DFT results

| Compound | Symmetry | Case | Theory | Remark | Result | measured |
|---|---|---|---|---|---|---|
| YNi2B2C | No. 139 | (100) surface, 5.3 Å thick | PET-OMat-S (machine-learned potential) | - | surface energy 2.1 J/m^2 | - |
| GeSi5 | No. 12 | - | SCAN | - | calculated band gap 0.8 eV | - |
| trigonal LiNbO3 | - | - | DFT (PBEsol) | - | atomic volume 11 Å3/atom | volume = 10.55 Å³/atom (diffraction) |
| Cu3Sn | No. 194 | (0001) surface, 4.2 Å thick | vdW-DF-cx | - | work function φ 4.5 eV | - |
| ordered In0.4Al0.6As | No. 119 | (100) surface, 4.1 Å thick | DFT (PBEsol) | - | ionization energy 5.3 eV | - |
| hcp Cu | - | (0001) surface, 12.5 Å thick | SCAN | - | work function φ 4.9 eV | Cu (phase not stated): work function = 4.65 eV (clean surface in vacuum) |
| Cd3Zn2S3TeSe | No. 1 | - | DFT (PBE) | - | electron effective mass m* 0.12 m_0 | - |
| InSe | - | substitutional germanium impurity at the indium site in a sheet, 1 out of 24 | r2SCAN meta-GGA | doubtful: the moment doesn't fit the electron count, so bands are partly filled on this k-mesh | net spin magnetic moment per cell 0.500 μ_B; largest local spin magnetic moment μ_spin 0.068 μ_B | - |